DFT (PBE) predicts that NbYO4 (space group P21) has a hole mass (harmonic mean over directions) of 1.957 m_e, a shear modulus (Hill average) of 70.65 GPa and a Young's modulus (Hill average) of 180.3 GPa. rev-vdW-DF2 gives 3R-MoS2 (space group R3m) a hole mass (harmonic mean over directions) of 0.729 m_e. As measured, MoS2 (2H, P63/mmc) has a hole mass of 0.8 m_e (in the basal plane, 20 K, ARPES). DFT (PBEsol) predicts that Hf3S5Se (space group R3) has a hole mass (harmonic mean over directions) of 0.708 m_e. RPBE+U gives Ga2AlTl3Zn3O12 (space group Cm) (remark: doubtful) a hole mass (harmonic mean over directions) of 2.915 m_e. DFT (PBE) gives Cd3SSeTe (space group Cm) (remark: doubtful) a hole mass (harmonic mean over directions) of 0.152 m_e. DFT (r2SCAN) gives SrCaPb2Ti4O12 (space group I4/mmm) (remark: doubtful) a hole mass (harmonic mean over directions) of 1.410 m_e. DFT (r2SCAN) gives ordered Na0.5Li0.5TaO3 (space group R3) (remark: doubtful) a hole mass (harmonic mean over directions) of 2.244 m_e. DFT (LDA) gives GaScBa2O4F2 (space group I4/mmm) (remark: doubtful) a hole mass (harmonic mean over directions) of 1.103 m_e.